[DFT-PBEsol] In2Al4As3Bi3 [P3m1, No. 156], on the lattice of In2Al4As3Sb3: arithmetic mean of the Voigt and Reuss shear moduli = 24.81 GPa, modulus of elasticity (Hill average) = 65.68 GPa, c11 = 101.1 GPa, c12 = 43.72 GPa, c13 = 39.50 GPa, c33 = 110.7 GPa
[DFT-PBEsol] hcp nickel [P63/mmc, No. 194], -3% biaxial strain in the (10-10) plane, other dimensions held: lowest zone-centre optic mode frequency (negative when imaginary) = 158.7 1/cm
[DFT-PBEsol] Fe3InSn2 [P6/mmm, No. 191], at 16 GPa: average volume per atom = 16 Å^3/atom
[DFT-HSE06] HgPbSe2 [P-4m2], on the lattice of CdHgSe2: calculated Eg^dir = 1.136 eV
[PET-OMat-S+D3(BJ) (machine-learned potential)] Al2Ga2S5Se [C2, No. 5]: lowest zone-centre optic mode frequency (negative when imaginary) = 80.81 1/cm
[PET-OMat-S (machine-learned potential)] Ag2TiS3 [Cmc21, No. 36] (remark: without LO-TO splitting): ω_max(Γ) = 423 1/cm
[DFT-PBEsol] VPd [P4/mmm]: c33 = 358.8 GPa, c44 = 136.0 GPa, Γ-point frequency of the computational cell's topmost phonon branch = 255.8 1/cm, Poisson's ratio (Voigt–Reuss–Hill average) = 0.294, speed of sound (longitudinal, polycrystalline) = 6.159 km/s, S-wave velocity of the polycrystalline material = 3.327 km/s
[SevenNet-l3i5 (machine-learned potential)] Nb2PtAl3 [P63/mmc, No. 194]: c44 = 56.23 GPa, Poisson's ratio (Voigt–Reuss–Hill average) = 0.337, speed of sound (longitudinal, polycrystalline) = 5.609 km/s, S-wave velocity of the polycrystalline material = 2.783 km/s, θD from the mean sound velocity = 370.3 K
[GW (G0W0 from r2SCAN)] enargite-type copper selenophosphate, +2% uniaxial strain along [100] (remark: doubtful: the result may owe much to the strain of another method's geometry): calculated band gap = 0.6 eV [observed: unstrained Cu3PSe4 (Pmn21): band gap = 1.35 eV (optical band gap)]
[EAM (force field)] FeCo6Pt7 [C2/m], +2% biaxial strain in the (001) plane: average volume per atom = 13 Å^3/atom
[DFT-r2SCAN] Y2Zn2In [P4/mbm, No. 127]: average volume per atom = 23 Å^3/atom
[DFT (LDA)] ScRhGaAl4 [P4/mmm, No. 123]: electronic density of states near the Fermi level (within about 0.2 eV) = 0.277 states/eV per atom
[SevenNet-0 (machine-learned potential)] Pb6SSe4Te [P3m1, No. 156], +2.4% biaxial strain in the (0001) plane: average volume per atom = 31 Å^3/atom
[DFT-PBEsol] Mo3Co3Ag2 [Pmm2, No. 25]: net magnetization = 0.4 μ_B/atom
[HSE06+D3(BJ)] C2H5N3O3 [Cc, No. 9], at 3 GPa: calculated band gap = 4.6 eV
[SCAN+rVV10] Ni6PtGe4 [P3m1, No. 156], +4.5% shear strain between [11-20] and [0001]: electronic density of states near the Fermi level (within about 0.4 eV) = 0.572 states/eV per atom
[PET-OMAD-S+D3(BJ) (machine-learned potential)] Bi3InTe6 [R3m, No. 160]: E_f = -0.2 eV/atom
[SevenNet-l3i5 (machine-learned potential)] Ag2BiAsSe4 [Imma, No. 74]: arithmetic mean of the Voigt and Reuss shear moduli = 15.86 GPa, modulus of elasticity (Hill average) = 43.81 GPa, Poisson's ratio (Voigt–Reuss–Hill average) = 0.381, speed of sound (longitudinal, polycrystalline) = 3.394 km/s, S-wave velocity of the polycrystalline material = 1.489 km/s, θD from the mean sound velocity = 174.3 K
[DFT-PBEsol] KNbS3 [Amm2, No. 38]: compression modulus = 46 GPa
[PBEsol+DMFT] L12 Fe3Pt [Pm-3m, No. 221], +1% biaxial strain in the (111) plane, other dimensions held: max. long-lived d moment (PM state) = 2.365 μB, largest instantaneous d-shell magnetic moment = 2.691 μB
[DFT-PBEsol] MgSc3S [Cmmm, No. 65]: calculated band gap = 0.0 eV
[DFT-HSE06] Ir2Rh4Al3Ga3 [Pmmm, No. 47], +1.6% uniaxial strain along [100]: strain-induced change in total energy = 2.999 meV per atom, applied uniaxial stress (σ > 0 for tension) = 3.661 GPa
[DFT-r2SCAN] HfFe2Pd9 [P4/mmm], +1% biaxial strain in the (110) plane: electronic density of states near the Fermi level (within about 0.4 eV) = 0.618 states/eV per atom, spin polarization near the Fermi level = -29.90 %, maximum spin magnetic moment on a single atom = 3.560 μB
[PET-OMAD-S (machine-learned potential)] Hf2BiN [R3m]: compression modulus = 132 GPa